Simulation summary

formula  symmetry  case  theory  remark  result  measured
antifluorite Li2Se  #225  +1% biaxial strain in the (110) plane  GGA-PBEsol  -  V/N 18 Å³/atom  unstrained Li2Se (Fm-3m): volume 18.05 Å³/atom (diffraction)
trigonal ordered ZnS0.5Se0.25Te0.25  #156  P3m1 order with 30% unlike pairs  GGA-PBEsol  doubtful: it includes the strain energy of another functional's geometry  enthalpy of formation -0.6 eV atom⁻¹  -
CaI2  Pnnm  -0.8% uniaxial strain along [010]  GGA-PBEsol  without LO-TO splitting  highest Γ-point phonon frequency 194 cm^-1  -
orthorhombic TaNbO5  #26  +1.5% uniaxial strain along [010]  GGA-PBE  doubtful  orientationally averaged effective hole mass (harmonic average) 5.385 m0  -
tetragonal ordered Hf0.25Zr0.75S2  #123  -  GGA-PBEsol  -  crystallographic density D_x 4.992 g/cm3; average nearest-neighbor distance 2.671 Å; lattice parameter a 4.369 Å; c 12.35 Å; avg. NN distance at the S site (4 neighbors) 2.675 Å  -
ordered W0.5Mo0.5Se2  -  2D sheet  MACE-MPA-0 (machine-learned potential)  -  mean 2D Young's modulus 119.0 N/m  -
rhombohedral CoMn2SnO6  #146  -  MACE-MPA-0 (machine-learned potential)  -  single-crystal elastic constant C11 179.1 GPa; single-crystal elastic constant C12 209.4 GPa; single-crystal elastic constant C13 99.37 GPa; single-crystal elastic constant C33 206.3 GPa; single-crystal elastic constant C44 -93.65 GPa  -
Ru2Ni  P63/mmc  -  SevenNet-l3i5 (machine-learned potential)  -  enthalpy of formation 0.1 eV atom⁻¹  -